Calculated properties

| Crystal | Symmetry | System | Theory | Remark | Result | experiment |
|---|---|---|---|---|---|---|
| TaAgPtPd | I-4m2 | - | optPBE-vdW | - | density of states N(E) averaged over approximately EF ± 0.2 eV 0.908 states/eV per atom; average vF 2.485 10⁵ m/s | - |
| monoclinic scandium(III) sulfide (Sc2S3) | C2/m | -0.75% uniaxial strain parallel to [010] | GGA-PBEsol | doubtful | static relative permittivity 20.6 | - |
| K2CdSiS4 | I-42m | - | GGA-PBEsol | - | bulk modulus B 28 GPa | - |
| trigonal NaFeO6I | P312 | - | LDA+U | - | total magnetic moment per atom 0.22 μ_B/atom | - |
| orthorhombic BeZn3S4 | Amm2 | - | r2SCAN+D3(BJ) | - | directionally averaged hole effective mass (harmonic mean) 0.478 m_0 | - |
| tetragonal AgPdSn2 | P4/mmm | using the AgInSn2 cell parameters | r²SCAN | - | density of states N(E) averaged over approximately EF ± 0.2 eV 0.442 states/eV per atom; average vF 7.130 10⁵ m/s | - |
| gamma-molybdenum monocarbide | P-6m2 | - | r²SCAN | without LO-TO splitting | highest optical phonon frequency at Γ 607 cm^-1 | - |
| rhombohedral Rb3CrO3F3 | R3 | - | HISS | - | elastic stiffness c33 43.48 GPa; elastic stiffness c44 13.68 GPa; VRH Poisson's ratio 0.331; longitudinal wave velocity of the polycrystalline aggregate 3.509 km s⁻¹; transverse elastic wave velocity in the polycrystal 1.765 km s⁻¹; Debye temperature from elastic constants 225.0 K | - |
| tetragonal Cd5ZnO6 | P-4m2 | - | r2SCAN+D3(BJ) | - | cell volume per atom 18.8 Å³/atom | - |
| TaNbAl | I4mm | - | GGA-PBEsol | - | Debye temperature from elastic constants 317.7 K | - |
| wolframite-type nickel molybdate | - | - | GGA-PBEsol | not the ground state | maximum atom-resolved spin moment 1.476 μB | NiMoO4 (C2/m): ordered moment 1.62 μB (for Ni, 1.5 K, neutron powder diffraction) |
| RhPt2Al4 | R-3m | - | SevenNet-l3i5 (machine-learned potential) | - | cell volume per atom 15.5 Å³/atom | - |
| rhombohedral Sr2AsBr | R-3m | (0001) plane strained biaxially by +3.6% | GGA-PBEsol | - | lowest Γ-point phonon frequency excluding acoustic modes (imaginary reported as negative) 61.53 cm^-1; average ε∞ 6.011; orientationally averaged refractive index in the long-wavelength limit 2.452 | - |
| hexagonal ScZr2Ge6 | P6/mmm | - | GGA-PBEsol | - | heat of formation -0.25 eV/atom | - |
| rhombohedral La2CoGa | R3m | - | HSE | - | average vF 2.237 10⁵ m/s | - |
| AlNi4Sb | F-43m | - | DFT-LDA | - | heat of formation -0.14 eV/atom | - |
| monoclinic ordered PbSe0.25S0.5Te0.25 | C2/m | - | vdW-DF3-opt2 | - | cell volume per atom 29.0 Å³/atom | - |
| tetragonal MgZrAg | P4/nmm | - | AM05 | - | cell volume per atom 19.8 Å³/atom | - |
| 3C-aluminum nitride | - | P = 1.5 GPa | TASK | - | computed bandgap energy 4.67 eV | AlN (zinc blende, F-43m) at ambient pressure: band gap 5.34 eV (indirect) |
| trigonal In2B4As3N3 | P3m1 | - | r2SCAN+SOC | - | heat of formation -0.10 eV/atom | - |
| trigonal Ba2SrCd2 | P-3m1 | - | HSE | - | heat of formation -0.20 eV/atom | - |
| monoclinic ordered CuAlS1.5Te0.5 | C2 | (100) plane strained biaxially by +1.5% | r²SCAN | - | computed bandgap energy 1.54 eV | - |
| zircon-type bismuth vanadate | - | (001) plane strained biaxially by +2.25% | PET-OMAD-S (machine-learned potential) | - | cell volume per atom 14.7 Å³/atom | unstrained BiVO4 (I41/amd): volume 14.63 Å³/atom (diffraction) |
| cubic Rb2LiAlF6 | Fm-3m | - | HSE | - | computed minimum direct energy gap 9.954 eV | - |